Simulation summary

Formula; Symmetry; System; Method; Average volume per atom [Å³ per atom]; measured
monoclinic In4NSb2As; Cm, No. 8; -; HSE; 27.5; -
tetragonal LaMn2GeSi; I4mm, No. 107; -; vdW-DF; 18.7; -
monoclinic PbGeO4; P21/c, No. 14; -; DFT-LDA; 10.6; -
rhombohedral In2Ga2PSb3; R3m, No. 160; -; GAM; 31.9; -
tetragonal In2PSb; I-42d, No. 122; -; PET-OMat-S (machine-learned potential); 31.1; -
Ba4SSe3; P4/mmm; -; GGA-PBEsol; 34.3; -
rhombohedral KCuCl2; R-3m, No. 166; +2% (0001) biaxial strain; GGA-PBEsol; 36.0; -
ferroelectric LiTaO3; R3c; -; GGA-PBEsol; 10.5; volume 10.56 Å³/atom (diffraction)
hexagonal NaBrF2; P63/mmc, No. 194; -0.5% [0001] uniaxial strain; r²SCAN; 18.1; -
tetragonal TaMoN; P4/nmm, No. 129; -; r²SCAN+SOC; 12.3; volume 12.34 Å³/atom (diffraction)
tetragonal Pt2CuAl; I4/mmm, No. 139; -; optPBE-vdW; 14.3; -
fluorite-type CoSi2; Fm-3m; -1% biaxial strain in the (001) plane; AM05; 12.3; unstrained CoSi2 (Fm-3m): volume 12.87 Å³/atom (diffraction)
tetragonal Ca3AgGa2; P4/mmm, No. 123; -; GGA-PBEsol; 23.7; -
cubic Hf2PdAu; Fm-3m, No. 225; -; GGA-PBEsol; 18.4; -
Ge5Si3; R3m; +2.4% uniaxial strain along [11-20]; Tersoff (force field); 21.9; -
YBi3O4Se2; Amm2; +1% biaxial strain in the (001) plane; r²SCAN+rVV10; 18.3; -
TaMo2N; Cmmm; -; r²SCAN; 13.8; -
monoclinic YHSSe; P21/m, No. 11; -; GGA-PBEsol; 19.8; -
tetragonal Cu2ZnSnS4; I-42m, No. 121; -; DFT-LDA; 18.9; Cu2ZnSnS4 (I-4): volume 20.02 Å³/atom (293 K, diffraction)
Ag2ZnGeS2Te2; Fmm2; -; r²SCAN+SOC; 25.8; -
rhombohedral InGaPSb; R3m, No. 160; -; DFT-LDA; 26.4; -
orthorhombic CaAg2La; Immm, No. 71; -; HISS; 27.3; -
orthorhombic NbPd2; Fmmm, No. 69; -; GGA-PBEsol; 15.6; -
orthorhombic WAl; Cmcm, No. 63; -; PET-MAD-S 1.6 (machine-learned potential); 15.2; -